First-principles data

Task: estimate the r²SCAN result for Ba₅Ga₅Sn (P6̄m2).
Answer: calculated bandgap energy 0.00 eV

Task: estimate the HSE result for KLuS₂ (potassium lutetium sulfide) (R3̄m).
Answer: calculated bandgap energy 3.31 eV
In the lab, it shows an optical gap of 4.03 eV (at room temperature, by photoluminescence excitation, on Eu-doped single-crystalline platelets).

Task: estimate the HSE result for GaSbO4 (P-421m).
Answer: calculated bandgap energy 3.12 eV

Q: What does r²SCAN give for F₄NNaW (Cc)?
A: The calculated bandgap energy is 2.90 eV.